Calculated properties

We ran PET-MAD-S 1.6 (machine-learned potential) on Al₃Mo (No. 139) (remark: without LO-TO splitting) and found that its maximum zone-center phonon frequency (no LO-TO splitting) is 396 cm-1.
When B2 AlCo (No. 221) (+0.75% uniaxial strain along [001]) is calculated with MEAM (force field) (remark: without LO-TO splitting), the maximum zone-center phonon frequency (no LO-TO splitting) is 302 cm-1.
We ran DFT-PBEsol on ScIn2BN4 (P3m1) (remark: without LO-TO splitting) and found that its maximum zone-center phonon frequency (no LO-TO splitting) is 1125 cm-1.
We ran DFT (LDA) on hexagonal CrSi₂ (remark: without LO-TO splitting) and found that its maximum zone-center phonon frequency (no LO-TO splitting) is 489 cm-1. As measured, it has a highest zone-centre phonon of 456 cm⁻¹ (the highest Raman-active mode, at 295 K, by Raman spectroscopy, on a single crystal).
We ran PBE+U on Cs₂F₆FeNa (No. 225) (remark: without LO-TO splitting) and found that its maximum zone-center phonon frequency (no LO-TO splitting) is 464 cm-1.
When B₂NP (No. 187) is calculated with rev-vdW-DF2 (remark: without LO-TO splitting), the maximum zone-center phonon frequency (no LO-TO splitting) is 1317 cm-1.
When Ga5AlN6 (P3m1) (-3.6% biaxial strain in the (10-10) plane) is calculated with DFT-r2SCAN (remark: without LO-TO splitting), the maximum zone-center phonon frequency (no LO-TO splitting) is 845 cm-1.
We ran DFT-PBEsol on wurtzite GaN (+2% biaxial strain in the (0001) plane) (remark: without LO-TO splitting) and found that its maximum zone-center phonon frequency (no LO-TO splitting) is 661 cm-1. In the lab, unstrained GaN (P63mc) shows a highest zone-centre phonon of 692 cm⁻¹ (300 K, inelastic x-ray scattering).
When cubic antiperovskite AsBa₃N (+1% uniaxial strain along [111], other dimensions held) is calculated with DFT-r2SCAN (remark: without LO-TO splitting), the maximum zone-center phonon frequency (no LO-TO splitting) is 117 cm-1.
When 2H-WSe2 (P63/mmc) (+3% biaxial strain in the (0001) plane) is calculated with r2SCAN+rVV10 (remark: without LO-TO splitting), the maximum zone-center phonon frequency (no LO-TO splitting) is 301 cm-1. Measurements on unstrained WSe2 (P63/mmc) find a highest zone-centre phonon of 310 cm⁻¹ (resonant Raman scattering).
When HfO₄V (No. 119) is calculated with SevenNet-0 (machine-learned potential) (remark: without LO-TO splitting), the maximum zone-center phonon frequency (no LO-TO splitting) is 574 cm-1.
We ran r2SCAN+rVV10 on S₂Se₂TiZr (No. 156) (-4.5% biaxial strain in the (0001) plane) (remark: without LO-TO splitting) and found that its maximum zone-center phonon frequency (no LO-TO splitting) is 378 cm-1.
We ran MACE-MPA-0 (machine-learned potential) on RbScTiO4 (I4mm) (remark: without LO-TO splitting) and found that its maximum zone-center phonon frequency (no LO-TO splitting) is 886 cm-1.
When AgAuPdSn (No. 156) is calculated with SevenNet-l3i5 (machine-learned potential) (remark: without LO-TO splitting), the maximum zone-center phonon frequency (no LO-TO splitting) is 184 cm-1.
We ran DFT-r2SCAN on La2O2Te (I4/mmm) (on the lattice of Gd2O2Te) (remark: without LO-TO splitting) and found that its maximum zone-center phonon frequency (no LO-TO splitting) is 476 cm-1.
When ThY (No. 221) is calculated with DFT-PBEsol (remark: without LO-TO splitting), the maximum zone-center phonon frequency (no LO-TO splitting) is 131 cm-1.